Calculated properties

| Formula | Space group | System | Method | Remark | Result | measured |
|---|---|---|---|---|---|---|
| HfSiC2 | P-4m2 | -1% biaxial strain in the (001) plane | r²SCAN | - | unit-cell parameter a 3.267 Å; lattice parameter c 4.834 Å; calculated density 7.422 g cm⁻³; ⟨d_NN⟩ 1.987 Å; minimum first-shell distance around Si 1.939 Å; maximum first-shell bond length around silicon 1.939 Å | - |
| HgZnS2 | P3m1 | - | PBE | - | cell volume per atom 23.4 A^3/atom | - |
| antiperovskite Ca3NSb | - | - | PBEsol | - | cell volume per atom 22.3 A^3/atom | volume = 22.87 Å³/atom (diffraction) |
| RuRh | P-3m1 | - | PET-OMAD-S (machine-learned potential) | without LO-TO splitting | maximum zone-center phonon frequency (no LO-TO splitting) 265 cm^-1 | - |
| antifluorite dirubidium selenide | Fm-3m | - | HSE06@PBE | - | calculated VBM–CBM gap 2.64 eV | - |
| TiCd | P4/nmm | +3% biaxial strain in the (001) plane | r²SCAN | - | electronic density of states near the Fermi level (within about 0.2 eV) 0.706 states/eV per atom; average band velocity magnitude at E_F 3.160 10⁵ m/s; unscreened plasma energy averaged over polarisation directions 3.810 eV; ω_p (basal plane) 3.821 eV; c-axis Drude plasma frequency 3.789 eV; (ρλ)_avg over directions 15.21 10⁻¹⁶ Ω m² | - |
| rock-salt MgS | Fm-3m | at 15 GPa | r²SCAN+D3(BJ) | - | calculated VBM–CBM gap 3.76 eV | - |
| zinc-blende CdS | F-43m | +2.25% biaxial strain in the (110) plane | PBEsol on HSE06 bands with spin–orbit coupling | - | μ_n (directional avg., T = 300 K) 377.1 cm²/Vs; electron mobility at 300 K averaged over directions in the strained plane 388.6 cm²/Vs; electron mobility perpendicular to the strained plane at 300 K 354.2 cm²/Vs; orientation-averaged mobility of holes at 300 K 44.22 cm²/Vs; average hole drift mobility in the plane of strain at 300 K 23.24 cm²/Vs; mobility of holes along the normal to the strained plane at T = 300 K 86.19 cm²/Vs | unstrained CdS (P63mc): hole mobility = 0.005 m²/(V s), or 50 cm²/(V s) (300 K, pure); unstrained CdS (sphalerite, F-43m): electron mobility = 20 cm²/(V s) |
| zinc-blende ZnSe | F-43m | - | PBEsol | - | B_0 65 GPa | bulk modulus = 62 GPa (zincblende, ultrasonic) |
| NiAs-type palladium monotelluride | - | -1.2% uniaxial strain along [0001] | PBEsol | - | in-plane ρλ product 11.38 10⁻¹⁶ Ω m²; c-axis resistivity scaling figure of merit (ρ_0λ) 6.782 10⁻¹⁶ Ω m²; strain-induced change in total energy 1.181 meV per atom; axial stress under uniaxial loading (tensile positive) -1.483 GPa | - |
| wurtzite boron nitride | - | - | PET-OMAD-S (machine-learned potential) | - | cell volume per atom 5.9 A^3/atom | BN (F-43m): volume = 5.91 Å³/atom (diffraction) |
| GaAlSb2 | P-4m2 | +2.4% biaxial strain in the (001) plane, other dimensions held | PET-OMAD-S (machine-learned potential) | - | strain-induced change in total energy 10.74 meV per atom; average of the two in-plane principal stresses (tension taken as positive) 2.424 GPa | - |
| Li4Zn4AsP3 | P-43m | - | PBEsol | - | aggregate compressional wave velocity V_P 5.834 km s⁻¹; polycrystalline transverse sound velocity 3.594 km s⁻¹; Debye temperature Θ_D from the average sound velocity 472.0 K | - |
| Na7LiS4 | P-43m | - | PBEsol | doubtful | overall Grueneisen parameter (T = 300 K) 1.411 | - |
| CdHgS2 | P-4m2 | - | MS2 | - | electron effective mass m* 0.07 m_0 | - |
| Nb2HfCN2 | I4/mmm | - | r²SCAN | - | calculated VBM–CBM gap 0.00 eV | - |
| GaAlN2 | P3m1 | - | PET-OMat-S (machine-learned potential) | - | cell volume per atom 11.2 A^3/atom | - |
| α-lithium metagallate | R-3m | - | PBE | - | cell volume per atom 9.2 A^3/atom | LiGaO2 (Pna21): volume = 10.75 Å³/atom (diffraction) |
| Ge3Si | P-4m2 | -1.5% biaxial strain in the (001) plane | MACE-MPA-0 (machine-learned potential) | - | strain-induced change in total energy 3.792 meV per atom; average of the two in-plane principal stresses (tension taken as positive) -1.821 GPa | - |
| delafossite copper(I) aluminate | R-3m | -0.75% uniaxial strain along [11-20] | rigid-ion Morse (force field) | - | strain-induced change in total energy 0.439 meV per atom; axial stress under uniaxial loading (tensile positive) -1.947 GPa | - |
| InScN2 | R3m | - | PBE | - | formation energy -0.76 eV atom⁻¹ | - |
| rock salt zirconium(III) nitride | Fm-3m | +2.25% shear strain between [110] and [001] | PET-MAD-S 1.6 (machine-learned potential) | - | strain-induced change in total energy 1.872 meV per atom; tangential stress 2.208 GPa | - |
| γ-CuTi-type TiAg | - | +1.5% biaxial strain in the (001) plane | PBEsol | - | c-axis resistivity scaling figure of merit (ρ_0λ) 28.10 10⁻¹⁶ Ω m²; average of the two in-plane principal stresses (tension taken as positive) 2.072 GPa | - |
| cadmium(II) telluride (CdTe) | - | - | PBE | - | m_h* (harmonic average over directions) 0.139 m_0 | hole mass = 0.72 mₑ (of the heavy hole) |